Computed values

DFT-PBE gives Hf2 O8 Si1 Zr1 in Cm (under 2.5 GPa) a V/N of 12.4 Å^3/atom.
SevenNet-0 (machine-learned potential) gives GeSiO4 in P63 a V/N of 17.0 Å^3/atom.
DFT-PBEsol gives ThGa2 in P6/mmm (+0.75% biaxial strain in the (0001) plane) a V/N of 21.7 Å^3/atom. As measured, unstrained ThGa2 (P6/mmm) has a volume of 22.17 Å³/atom (diffraction).
PET-MAD-S 1.6+D3(BJ) (machine-learned potential) predicts that cesium silver indium chloride double perovskite in Fm$\bar{3}$m has a V/N of 28.5 Å^3/atom. In experiments on Cs2AgInCl6 (Fm-3m), the volume is 28.68 Å³/atom (213 K, diffraction).
DFT-PBE gives O4 Ru1 Ti1 in P2$_{1}$/c (+3% equibiaxial strain in (010)) a V/N of 10.1 Å^3/atom.
PET-OMat-S (machine-learned potential) gives LaRh3 in R-3m (at 12 GPa) a V/N of 17.1 Å^3/atom. As measured, LaRh3 (R-3m) at ambient pressure has a volume of 18.06 Å³/atom (diffraction).
DFT-PBEsol predicts that Ba1 Cr2 O6 Sr1 in Fm$\bar{3}$m (+3% equibiaxial strain in (001)) has a V/N of 11.7 Å^3/atom.
PET-OMat-S (machine-learned potential) gives SnPbSi4Ge6 in Pm (-4.5% biaxial strain in the (010) plane) a V/N of 23.3 Å^3/atom.
MACE-MPA-0+D3(BJ) (machine-learned potential) predicts that GaAl3O6 in R-3 (+2% biaxial strain in the (0001) plane) has a V/N of 9.6 Å^3/atom.
DFT-PBEsol gives Bi1 Li2 Nb1 Se6 in P4/m (under 1 GPa) a V/N of 24.9 Å^3/atom.
PET-OMAD-S (machine-learned potential) gives tungsten disulfide (WS$_{2}$) in P4$_{2}$/mnm a V/N of 18.0 Å^3/atom. In experiments on WS2 (R3m), the volume is 17.74 Å³/atom (diffraction).
PET-OMAD-S (machine-learned potential) predicts that Al3 Ga3 In1 P7 in Cm has a V/N of 20.9 Å^3/atom.
PET-MAD-S 1.6 (machine-learned potential) gives GeTeO4 in Cmmm (at 10 GPa) a V/N of 11.4 Å^3/atom.
SevenNet-l3i5 (machine-learned potential) predicts that N3 Sc2 Y1 in Immm (+1% [100] uniaxial strain) has a V/N of 12.8 Å^3/atom.
DFT (r2SCAN) gives In2GaAlSb4 in P3m1 a V/N of 32.2 Å^3/atom.
SCAN gives Pb2ZrTiO6 in P4mm a V/N of 13.5 Å^3/atom.